{"compound": "Al₂Ga₂P₃As", "space_group": "Pm", "system": "ε_biax = +3.6% in the (100) plane", "method": "PBE+D3(BJ)", "computed minimum direct energy gap [eV]": 0.875}
{"compound": "Al₃CoIr₂", "space_group": "C2/m", "method": "r²SCAN", "largest single-site spin moment (m_max) [μ_B]": 0.853}
{"compound": "PbHgMn₄", "space_group": "P6̄m2", "method": "PBEsol", "remark": "not the ground state", "E_form [eV per atom]": 0.5}
{"compound": "SiO2", "space_group": "I-4m2", "system": "-0.75% biaxial strain in the (100) plane", "method": "Vashishta (force field)", "strain energy per atom [meV/atom]": 0.373, "average in-plane stress (tensile positive) [GPa]": -0.396}
{"compound": "PdPt3SiGe3", "space_group": "Pm", "method": "PBE", "cell volume per atom [Å³/atom]": 17}
{"compound": "VPbO₄", "space_group": "I4₁/amd", "method": "revPBE", "mean density of states in a window of roughly ±0.4 eV centred on E_F [states/eV per atom]": 0.312}
{"compound": "FeB-type NiY", "system": "at a pressure of 2.5 GPa", "method": "PBEsol", "a [Å]": 6.905, "b-axis length [Å]": 4.091, "c [Å]": 5.314, "D_calc [g/cc]": 6.531, "nearest-neighbor distance averaged over all atoms [Å]": 2.648, "minimum distance from Y to its nearest neighbors [Å]": 2.801, "expt.": "NiY (Pnma): a = 7.12 Å (single crystal, single-crystal rotation and Weissenberg X-ray photographs, on the paper's own axes)"}
{"compound": "NaHF2", "space_group": "R-3m", "method": "PBE+D4", "remark": "without LO-TO splitting", "maximum zone-center phonon frequency (no LO-TO splitting) [cm⁻¹]": 1583, "expt.": "highest zone-centre phonon 1500 cm⁻¹ (A2u, HF2 asymmetric stretch, broad band, vibrational and neutron spectroscopy)"}
{"compound": "K2IrMoO6", "space_group": "P4/mmm", "method": "vdW-DF-cx", "mean density of states in a window of roughly ±0.2 eV centred on E_F [states/eV per atom]": 0.440, "spin polarization near E_F [%]": 9.88, "largest single-site spin moment (m_max) [μ_B]": 0.290}
{"compound": "AlInN₂", "space_group": "Cm", "system": "uniaxial strain ε = +1.5% along [100]", "method": "HSE06+D3(BJ)", "computed E_g [eV]": 2.5, "expt.": "Al0.5In0.5N (alloy, wurtzite, P63mc): optical gap 2.56 eV (film, sputtered on sapphire, degenerate n-type 10^20-10^21 cm-3, Burstein-Moss shifted)"}
{"compound": "Pb2TeO5", "space_group": "C2/m", "method": "LAK", "hole conductivity effective mass (directional harmonic mean) [m₀]": 1.520}
{"compound": "Zn₄CuFe₃", "space_group": "Im3̄m", "method": "PBEsol", "remark": "not the ground state", "mean density of states in a window of roughly ±0.4 eV centred on E_F [states/eV per atom]": 1.102, "largest single-site spin moment (m_max) [μ_B]": 2.157}
{"compound": "cubic aluminium arsenide", "system": "at a pressure of 4 GPa", "method": "mBJ", "computed minimum direct energy gap [eV]": 3.075, "expt.": "AlAs (zinc blende, F-43m) at ambient pressure: smallest direct gap 3.03 eV (300 K)"}
{"compound": "W₃MoS₂Se₆", "system": "freestanding sheet", "method": "PBE", "hole conductivity effective mass (directional harmonic mean) [m₀]": 0.491}
{"compound": "VNbO4", "space_group": "Cmmm", "method": "PBEsol", "cell volume per atom [Å³/atom]": 11}
{"compound": "MnLiNBr", "space_group": "P6̄m2", "system": "at a pressure of 4 GPa", "method": "PBE+D3(BJ)", "net magnetic moment μ [μB/atom]": 0.6}